When As1 Hg1 I1 Zn1 (#156) is calculated with PET-MAD-S 1.6+D3(BJ) (machine-learned potential) (remark: without LO-TO splitting), the highest-frequency Γ mode without LO–TO splitting is 249 cm⁻¹. When cubic perovskite CsHgCl3 is calculated with GGA-PBE, the ΔHf is -1.20 eV atom⁻¹. When As1 Ba2 Bi1 Cd2 F2 (#99) is calculated with HSE06@PBE, the theoretical minimum direct band gap is 1.053 eV. We ran GGA-PBEsol on Ba1 Hf2 O6 Sr1 (#123) (+2.4% strain along the [001] axis, no transverse cell relaxation) and found that its nearest-neighbor distance averaged over all atoms is 2.243 angstrom, its shortest Hf–neighbor distance in the first coordination shell is 2.063 angstrom and its d_max from Hf to its first coordination shell is 2.144 angstrom. We ran GGA-PBE on Ba1 Cl6 Cs2 Pb1 (#123) and found that its ΔHf is -1.91 eV atom⁻¹. When chalcopyrite CuGaTe2 is calculated with PET-MAD-S 1.6 (machine-learned potential), the volume is 27.4 Å3/atom. When Fe4 Ni1 (#69) is calculated with PET-OMat-S (machine-learned potential), the lowest optical-branch frequency at the BZ center (negative for an imaginary mode) is 51.13 cm⁻¹. When In8 S2 Se3 Te3 (#6) is calculated with r²SCAN+D3(BJ), the shortest Se–neighbor distance in the first coordination shell is 2.663 angstrom and the d_max from Se to its first coordination shell is 2.686 angstrom. When S3 W1 (#74) ((010) in-plane biaxial strain of +2%) is calculated with PET-OMat-S (machine-learned potential), the energy relative to the unstrained structure is 10.10 meV per atom and the ⟨σ∥⟩ (tension positive) is 3.745 GPa. When PtNiGe (Pm) (+1.6% biaxial strain in the (010) plane) is calculated with GGA-PBEsol, the density of states N(E) averaged over approximately EF ± 0.4 eV is 0.286 states/eV per atom. When AuAg2In (Fm-3m) is calculated with GGA-PBE, the volume is 19.0 Å3/atom. We ran PBE+D3(BJ) on Se3 Te1 W1 Zr1 (#156) and found that its ΔHf is -0.68 eV atom⁻¹. When As1 In5 N4 (#160) is calculated with DFT-LDA, the density is 6.846 g/cc, the nearest-neighbor distance averaged over all atoms is 2.183 angstrom, the a is 3.595 angstrom, the lattice constant c is 45.83 angstrom and the mean N-site bond distance (CN = 4) is 2.168 angstrom. When Y2InGaO6 (P-6m2) (+1% biaxial strain in the (10-10) plane, other dimensions held) is calculated with SevenNet-0 (machine-learned potential), the energy relative to the unstrained structure is 2.748 meV per atom and the ⟨σ∥⟩ (tension positive) is 3.137 GPa. We ran GGA-PBE on ordered Sc0.6Al0.4N (#71) (shear strain of +4.5% between the [100] and [001] directions) and found that its theoretical minimum direct band gap is 1.134 eV. When Al3NAs2 (I-4m2) is calculated with GGA-PBE, the density is 3.728 g/cc, the nearest-neighbor distance averaged over all atoms is 2.232 angstrom, the a is 3.762 angstrom, the lattice constant c is 15.41 angstrom and the average Al-site bond length (first coordination sphere) is 2.232 angstrom. We ran PBE+D3(BJ) on Mo1 S1 Se1 (#187) (ordered P-6m2 structure with 30% unlike-atom pairs) and found that its total energy with respect to the P-6m2 configuration with 35% unlike-atom pairs is 1.532 meV per atom. When Al1 Ga3 La2 Ni2 (#38) is calculated with GGA-PBEsol, the d_max from La to its first coordination shell is 3.400 angstrom. We ran optB86b-vdW on C1 Hf1 Mo1 N1 (#156) and found that its theoretical energy band gap is 0.00 eV. As measured, unstrained Ag2CO3 (P21/m) has a volume of 12.57 Å³/atom (diffraction). We ran WC on monoclinic Ag2CO3 (uniaxial strain ∥ [010]: -1.6%) and found that its volume is 12.0 Å3/atom. When orthorhombic WSnO4 ((010) in-plane biaxial strain of +2.4%) is calculated with GGA-PBEsol, the energy relative to the unstrained structure is 6.785 meV per atom and the ⟨σ∥⟩ (tension positive) is 3.389 GPa. We ran PET-OMat-S (machine-learned potential) on Hf1 O6 Si2 (#21) and found that its volume is 17.2 Å3/atom. When ordered Ga0.5Al0.5Sb (#160) ((0001) in-plane biaxial strain of -1%) is calculated with GGA-PBEsol, the volume is 28.5 Å3/atom. When O6 Pb1 Ru2 Sr1 (#225) is calculated with PET-OMat-S (machine-learned potential), the longitudinal acoustic velocity (polycrystalline average) is 5.459 km s⁻¹, the speed of sound (shear waves, polycrystal) is 2.698 km s⁻¹ and the θD from elastic constants is 387.4 K. In experiments on In1 S1 (β, orthorhombic), the smallest direct gap is 2.58 eV. We ran DFT-LDA on In1 S1 (#194) and found that its theoretical minimum direct band gap is 0.722 eV. Experimentally, CaZrO3 (Pm-3m) at ambient pressure has a volume of 12.99 Å³/atom (diffraction). We ran r2SCAN meta-GGA on cubic perovskite CaZrO3 (under an applied pressure of 3 GPa) and found that its volume is 13.7 Å3/atom. We ran r2SCAN meta-GGA on orthorhombic CaCl2 (#58) and found that its lowest optical-branch frequency at the BZ center (negative for an imaginary mode) is 44.43 cm⁻¹. When S4 Sn1 Ti1 (#74) is calculated with DFT-LDA, the volume is 20.4 Å3/atom. Experimentally, CoPt (P4/mmm) has a formation enthalpy of -25 kJ/mol (thermochemical compilation). We ran GGA-PBEsol on L11 CoPt (magnetic ordering: ferromagnetic) and found that its ΔHf is -0.02 eV atom⁻¹. We ran MACE-MPA-0 (machine-learned potential) on Nb1 O9 Sr3 Ti2 (#123) (-4.5% biaxial strain in (001), no Poisson relaxation) and found that its energy relative to the unstrained structure is 81.55 meV per atom and its ⟨σ∥⟩ (tension positive) is -25.86 GPa. When Hf1 S8 Sn2 Zr1 (#156) ((0001) in-plane biaxial strain of +1.6%) is calculated with GLLB-SC, the theoretical energy band gap is 1.93 eV. When In3 S1 Te2 (#139) (under an applied pressure of 3 GPa) is calculated with r2SCAN meta-GGA, the volume is 26.4 Å3/atom.